Calculated properties

Within r2SCAN, CoAuCu4Sn6 [P-3m1] is found to have an E_f of 0.01 eV/atom. A substitutional silver impurity at the silicon site (AgSi) in tetragonal Nb3Si2 [P4/mbm] (1/12 substitution) was studied in r2SCAN, where its DOS near E_F (about ±0.4 eV) equals 0.489 states/eV per atom. TaWMo2S8 [Pm] was studied in r2SCAN+SOC, where its DOS near E_F (about ±0.4 eV) equals 0.230 states/eV per atom. Within HSE06, the (100) surface of PtPdZn4 [C2/m] (16.2 Å film) is found to have a DOS near E_F (about ±0.2 eV) of 0.241 states/eV per atom. monoclinic Hf7TiZn2Ge2C4 [Cm] (dopants on nearby sites) was studied in r2SCAN, where its DOS near E_F (about ±0.4 eV) equals 0.397 states/eV per atom and its defect pairing energy (negative when pairing is favourable) equals 0.011 eV. rhombohedral Nb3V3Pt2 [R32] was studied in MACE-MPA-0 (machine-learned potential), where its E_f equals -0.39 eV/atom. tetragonal MgLa2Y [I-4m2] was studied in PBEsol, where its B_0 equals 34 GPa. Ru3RhAl4 [P4/mmm] was studied in SOGGA (remark: doubtful: it includes the strain energy of another functional's geometry), where its E_f equals -0.75 eV/atom. a (100)-oriented orthorhombic RbAuS2 surface [Cmcm] (d_slab = 8.5 Å) was studied in PET-OMAD-S (machine-learned potential), where its E_surf equals 0.17 J/m2. Within SCAN+rVV10, Te substituting for Se (site 1 of 2) in AuBiOSe [P21] (1 in 8) (remark: doubtful: it includes the strain energy of another functional's geometry) is found to have a ΔE_sub of 0.34 eV. a (110)-oriented cubic MgLaCuZn surface [F-43m] (d_slab = 7.3 Å) was studied in r2SCAN, where its average nearest-neighbor distance ⟨d_NN⟩ equals 2.844 Å, its film thickness measured between the outermost atomic centers equals 5.476 Å and its smallest interatomic separation equals 2.775 Å. Neutral selenium on the sulfur site (SeS) (site 2 of 2) in trigonal Hf3ZrS2Se6 [P3m1] (36-atom supercell, referenced to the pure elements) was studied in optB88-vdW (remark: doubtful: it includes the strain energy of another functional's geometry), where its defect formation enthalpy ΔH_f equals 0.64 eV. A substitutional cobalt impurity at the iron site (CoFe) in orthorhombic iron monoboride [Cmcm] (1/12 substitution) was studied in AM05 (remark: doubtful: it includes the strain energy of another functional's geometry), where its ΔE_sub equals 0.20 eV. orthorhombic HgZn3Te4 [Pmm2] was studied in HSE06, where its calculated largest spacing between adjacent energy levels near the Fermi level equals 1.455 eV and its calculated occupied-unoccupied gap equals 1.455 eV. Within optB88-vdW, a substitutional tungsten impurity at the zirconium site (WZr) (next to 12 Cr and 4 Zr) in trigonal Zr3Cr8Al [P3m1] (1/9 substitution) is found to have a DOS near E_F (about ±0.4 eV) of 1.020 states/eV per atom. Within HSE06, a (010)-oriented monoclinic Pb4SnSe4Te surface [Cm] (d_slab = 8.7 Å) is found to have an E_surf of 0.22 J/m2. Cr12Ga2Sn [I4/m] was studied in r2SCAN, where its DOS near E_F (about ±0.4 eV) equals 0.612 states/eV per atom and its ΔH_mix relative to Cr4Sn (I4/m) and Cr4Ga (I4/m) equals 0.975 meV/atom. a (100)-oriented orthorhombic Cd2ZnS2Te surface [Imm2] (d_slab = 8.3 Å) was studied in HSE06, where its calculated min. direct gap equals 2.311 eV. tetragonal vanadyl molybdate [P4/n] was studied in BEEF-vdW (remark: doubtful), where its average volume per atom equals 15.3 Å³ per atom. In experiments on it, the volume is 13.30 Å³/atom (diffraction). Within HSE03, MgB4 [Pnma] is found to have a calculated largest spacing between adjacent energy levels near the Fermi level of 0.579 eV and a calculated occupied-unoccupied gap of 0.579 eV. a (11-20)-oriented rhombohedral V2Ru3Ge2 surface [R3m] (d_slab = 8.3 Å) was studied in PET-OMAD-S (machine-learned potential), where its E_surf equals 2.15 J/m2. Within LAK, monoclinic NbSnTe2SSe [Pm] is found to have a DOS near E_F (about ±0.4 eV) of 0.311 states/eV per atom. A (010)-oriented film of AuAsTe (about 8 Å thick, orientation given in the ordered crystal's axes, with antimony in place of the outermost arsenic) was studied in HSE06, where its DOS near E_F (about ±0.2 eV) equals 0.294 states/eV per atom. A freestanding sheet of trigonal VTaCSe2 [P3m1] (layer count 2) was studied in r2SCAN+D3(BJ), where its average nearest-neighbor distance ⟨d_NN⟩ equals 2.311 Å, its thickness between the outermost atoms equals 14.56 Å and its mean spacing of neighbouring layers equals 8.883 Å.